{"formula": "(010) C16H12MnN2O4 surface", "sg": "P-1, No. 2", "case": "outermost layer a half-occupied layer of H, subsurface a half-occupied layer of H and C, from the bulk band edges", "xc": "r²SCAN+rVV10", "ionization potential [eV]": 4.00}
{"formula": "(110) Ga2Ca3Si3O12 garnet surface", "case": "outermost layer a half-occupied layer of O, subsurface 2 O, from the bulk band edges", "xc": "HSE06", "ionization potential [eV]": 8.20}
{"formula": "Sr3MgGe2", "sg": "Ibam", "case": "(010) surface, ending in Sr over Ge, from the bulk band edges", "xc": "HSE06", "ionization potential [eV]": 2.62}
{"formula": "(110) BeZnO2 surface", "sg": "I-42d, No. 122", "case": "outermost layer O, subsurface ZnBe, from the bulk band edges", "xc": "r2SCAN", "ionization potential [eV]": 6.63}
{"formula": "(110) HgMg3Te4 surface", "sg": "P-43m, No. 215", "case": "outermost layer Mg2Te2, subsurface MgHgTe2, from the bulk band edges", "xc": "HSE06", "ionization potential [eV]": 6.01}
{"formula": "LiLa4CuO8", "sg": "Cmmm", "case": "(131) surface, ending in half a plane of O over 2 La, from the bulk band edges", "xc": "r2SCAN", "ionization potential [eV]": 5.50}
{"formula": "(0001) Ga2Mg2SeS4 surface", "sg": "P-3m1, No. 164", "case": "outermost layer S, subsurface Ga, from the bulk band edges", "xc": "r²SCAN+rVV10", "ionization potential [eV]": 5.08}
{"formula": "zinc-blende ZnS", "sg": "F-43m", "case": "(110) surface, ending in ZnS over ZnS, from the bulk band edges", "expt.": "ionisation energy 7.5 eV ((110) face, photoemission)", "xc": "r2SCAN", "ionization potential [eV]": 6.31}
{"formula": "(10-2) NbS3-I surface", "case": "outermost layer S, subsurface a half-occupied layer of S, S, S, a half-occupied layer of Nb, S, S, S, a half-occupied layer of S and S, from the bulk band edges", "xc": "HSE06", "ionization potential [eV]": 5.15}
{"formula": "(101) Al2CS surface", "sg": "I-42d, No. 122", "case": "outermost layer a half-occupied layer of S, subsurface Al, from the bulk band edges", "xc": "r2SCAN", "ionization potential [eV]": 6.15}
{"formula": "(111) vacancy-ordered double perovskite TiRb2Br6 surface", "case": "outermost layer RbBr3, subsurface Ti, from the bulk band edges", "xc": "r²SCAN+rVV10", "ionization potential [eV]": 6.29}
{"formula": "CsBi2Br7", "sg": "P-1", "case": "(001) surface, ending in Br over Br and Bi, from the bulk band edges", "xc": "r²SCAN+rVV10", "ionization potential [eV]": 6.87}
{"formula": "LaInO3", "sg": "P63cm", "case": "(21-30) surface, ending in In0.5O (out of LaInO3) over half a plane of O, LaIn0.5O (out of LaInO), half a plane of O and LaInO3, from the bulk band edges", "xc": "r2SCAN", "ionization potential [eV]": 5.75}
{"formula": "(10-11) RhSrTeO6 surface", "sg": "P312, No. 149", "case": "outermost layer O, subsurface O and Te, from the bulk band edges", "xc": "HSE06", "ionization potential [eV]": 7.15}
{"formula": "(10-10) Mg2SiO4 surface", "sg": "P-3m1, No. 164", "case": "outermost layer SiO, subsurface 2 O, from the bulk band edges", "xc": "r2SCAN", "ionization potential [eV]": 8.31}
{"formula": "(101) Ge2SeS surface", "sg": "P2_1/m, No. 11", "case": "outermost layer Ge, subsurface Ge, from the bulk band edges", "expt.": "Ge2SeS (alloy, Pnma): ionisation energy 5.6 eV (XPS)", "xc": "HSE06", "ionization potential [eV]": 5.15}
{"formula": "(110) Zn4RhSc surface", "sg": "F-43m, No. 216", "case": "outermost layer 2 Zn, subsurface ScRhZn2, from the bulk band edges", "xc": "r2SCAN", "ionization potential [eV]": 3.77}
{"formula": "TeSO5", "sg": "P-1", "case": "(010) surface, ending in half a plane of O over half a plane of O, half a plane of O and O, from the bulk band edges", "xc": "HSE06", "ionization potential [eV]": 9.28}
{"formula": "(0001) Pd2MnO6 surface", "sg": "P-31m, No. 162", "case": "outermost layer 3 O, subsurface MnPd2, from the bulk band edges", "xc": "HSE06", "ionization potential [eV]": 8.94}
{"formula": "(101) ULi4O5 surface", "sg": "I4/m, No. 87", "case": "outermost layer Li, subsurface O, from the bulk band edges", "xc": "HSE06", "ionization potential [eV]": 6.07}
{"formula": "(021) VUCsO6 surface", "sg": "P2_1/c, No. 14", "case": "outermost layer a half-occupied layer of O, subsurface Cs, from the bulk band edges", "xc": "r2SCAN", "ionization potential [eV]": 6.36}
{"formula": "(001) V2O5H2 surface", "sg": "C2/m, No. 12", "case": "outermost layer H, subsurface O, from the bulk band edges", "xc": "r²SCAN+U+rVV10", "ionization potential [eV]": 4.66}
{"formula": "antarcticite (CaCl2·6H2O)", "case": "(10-11) slab, outermost layer H, subsurface HO (out of HO2), H, H, O and H, from the bulk band edges", "xc": "r²SCAN+rVV10", "ionization potential [eV]": 6.87}
{"formula": "MgCdSi2As4", "sg": "I-4", "case": "(101) surface, ending in half a plane of As over Mg, from the bulk band edges", "xc": "HSE06", "ionization potential [eV]": 5.02}